DFT results

At the PET-OMAD-S (machine-learned potential) level, AlGa₃P₃Sb (space group Amm2) shows a bulk modulus of 69 GPa.
According to LDA, Ni₂PtMo (space group I4/mmm) (remark: doubtful: it includes the strain energy of another functional's geometry) has an energy relative to the I-4m2 structure of 57.44 meV/atom.
Measurements on MgGeO3 (Pbca) find an optical gap of 5.68 eV (polycrystal, 295 K, diffuse reflectance). At the B3PW91 level, MgGeO₃ (space group R32) shows a calculated smallest direct gap of 5.289 eV.
At the r2SCAN level, NbTa₂K₃O₉ (space group P-3m1) (remark: doubtful) shows a hole mass (harmonic mean over directions) of 1.476 m_e.
At the PBEsol level, LaSeO (space group I4/mmm) shows a formation energy of -2.6 eV per atom.
At the PBEsol level, WRu3Co2 (space group P-6m2) shows a net magnetic moment of 0.4 μB per atom.
At the TM level, CuAl2-type In₂Cu (space group I4/mcm) shows a density of states within about 0.2 eV of the Fermi level of 0.347 states/eV per atom.
According to optB88-vdW, Zn₂GeSiP₄ (space group I-4) has a volume of 20 Å³ per atom.
According to r2SCAN, Pb₂GaAlZn₄Ba₂ (space group Amm2) has a lowest optical phonon at the zone centre (negative if imaginary) of 25.13 cm⁻¹.
According to r²SCAN+rVV10, MnNa₃H₆ (space group R-3) (-3.6% biaxial strain in the (11-20) plane) has a volume of 10 Å³ per atom.
At the r2SCAN level, Mg₄STe₃ (space group Amm2) shows a lowest optical phonon at the zone centre (negative if imaginary) of 42.72 cm⁻¹.
According to r2SCAN, SnFe₂Ti (space group Fm-3m) (on the lattice of TiRu2Sn) (remark: doubtful) has a lowest optical phonon at the zone centre (negative if imaginary) of -25.94 cm⁻¹.
According to PBEsol, La₂ZnSiO₆ (space group R-3) has a lowest optical phonon at the zone centre (negative if imaginary) of 51.08 cm⁻¹, a mean electronic relative permittivity of 4.968, a long-wavelength refractive index (mean over directions) of 2.229 and a birefringence (extraordinary less ordinary index) of -0.039.
According to DD-PBE0, PdBaO₃ (space group P6₃22) has a calculated band gap of 3.7 eV.
According to PBEsol+DMFT, Bi₂FeBa₃O₉ (space group P-3m1) (+6.75% shear strain between [11-20] and [1-100]) has a largest lasting moment of a d shell in the paramagnet of 4.436 μB and a largest instantaneous moment of a d shell of 4.503 μB.
At the PET-OMat-S (machine-learned potential) level, Zr₂CSi (space group Pmn2₁) (remark: doubtful: it relaxed to a cell whose proportions differ from the given one's by over 8%; without LO-TO splitting) shows a highest zone-center phonon frequency of 540 cm⁻¹.